Calculated properties

1. monoclinic TlInSn2S4 (space group C2/m, No. 12): r2SCAN+rVV10 mean atomic volume 24.3 Å³ per atom
2. tetragonal TaW4SiB2 (space group I4/mcm, No. 140): DFT-r2SCAN mean atomic volume 12.8 Å³ per atom
3. monoclinic Li6O2(O2) (space group C2/m, No. 12): DFT-r2SCAN mean atomic volume 8.3 Å³ per atom
4. rhombohedral LiHCl2 (space group R-3m, No. 166): vdW-DF-cx mean atomic volume 18.1 Å³ per atom
5. monoclinic KHoTi2O6 (space group C2/m, No. 12): DFT-r2SCAN mean atomic volume 11.4 Å³ per atom
6. monoclinic TlGe3TeI5 (space group P21/m, No. 11): optB86b-vdW mean atomic volume 35.4 Å³ per atom
7. hexagonal YbHg2 (space group P6/mmm, No. 191): DFT-r2SCAN mean atomic volume 24.3 Å³ per atom; vs experimental value: YbHg2 (P-3m1): volume = 24.45 Å³/atom (diffraction)
8. monoclinic sodium trifluoroberyllate (NaBeF3) (space group Cc, No. 9): r2SCAN+rVV10 mean atomic volume 13.2 Å³ per atom
9. matlockite-type BaIF (space group P4/nmm): DFT-HSE06 mean atomic volume 29.8 Å³ per atom; vs experimental value: volume = 28.74 Å³/atom (diffraction)
10. CsPbBiS3 (space group P21/m): r2SCAN+rVV10 mean atomic volume 29.1 Å³ per atom
11. RbTe (space group P-62m): DFT-r2SCAN mean atomic volume 48.3 Å³ per atom
12. tetragonal SrNiN (space group P42/mmc, No. 131): DFT-r2SCAN mean atomic volume 16.5 Å³ per atom
13. Sr3SiI2 (space group C2/m), no spin: r2SCAN+rVV10 mean atomic volume 37.8 Å³ per atom
14. orthorhombic ordered Cs0.5Li0.5I (space group Cmc21, No. 36): r2SCAN+rVV10 mean atomic volume 39.4 Å³ per atom
15. tetragonal Mg2Hg2In (space group I4mm, No. 107), ISPIN = 1: DFT-r2SCAN mean atomic volume 22.0 Å³ per atom
16. NdPt2B2C (space group I4/mmm): r2SCAN+rVV10 mean atomic volume 13.1 Å³ per atom
17. tetragonal Sr2RuH4 (space group P4/mmm, No. 123): DFT-r2SCAN mean atomic volume 14.9 Å³ per atom
18. tetragonal LiCu2VS4 (space group P-42m, No. 111): r2SCAN+rVV10 mean atomic volume 20.7 Å³ per atom
19. PbMg3Se4 (space group Pm-3m): r2SCAN+rVV10 mean atomic volume 23.0 Å³ per atom
20. orthorhombic Sc2TiO5 (space group Cmcm, No. 63): DFT-r2SCAN mean atomic volume 12.5 Å³ per atom
21. hexagonal CaZn3 (space group P63/mmc, No. 194): DFT-r2SCAN mean atomic volume 19.8 Å³ per atom
22. orthorhombic CHAsO (space group Cmc21, No. 36): optB86b-vdW mean atomic volume 10.2 Å³ per atom
23. NaWO3(OH)·H2O (space group P21): r2SCAN+rVV10 mean atomic volume 9.9 Å³ per atom
24. rhombohedral Au4HgTl2 (space group R-3m, No. 166): DFT-PBEsol mean atomic volume 21.5 Å³ per atom